Calculated properties

compound; space group; case; theory; remark; result; observed
TaRu₂In; Fm-3m; at the lattice parameters of TaRu₂Al; HSE06; doubtful; theoretical minimum direct energy gap 0.471 eV; -
ZrSn₂S₅Se; Cm; -; rVV10; -; ΔHf -0.80 eV/atom; -
Ta2Pt; I4/mcm; -; r2SCAN; -; ΔHf -0.47 eV/atom; -
ordered Cd₀.₆Zn₀.₄S₀.₈Se₀.₂; R3m; -; WC; doubtful: it includes the strain energy of another functional's geometry; ΔHf -0.64 eV/atom; -
sphalerite zinc telluride; -; uniaxially strained by -1.2% along [001]; PBEsol+D3(BJ); -; cell volume per atom 26.9 Å³ per atom; unstrained ZnTe (F-43m): volume = 28.22 Å³/atom (diffraction)
Ga₃Al₃P₂Sb₄; P3m1; uniaxially strained by -0.75% along [11-20]; PBEsol; -; "strain-induced change in total energy 0.291 meV per atom; σ_uniaxial (tensile > 0) -0.580 GPa"; -
WOF₃; Cmcm; +0.8% biaxial strain parallel to (100); MGGAC; -; D(E) averaged from about 0.2 eV below to about 0.2 eV above EF 0.717 states/eV per atom; -
Pt₅InP; P4/mmm; -; LDA; doubtful: it includes the strain energy of another functional's geometry; ΔHf -0.46 eV/atom; -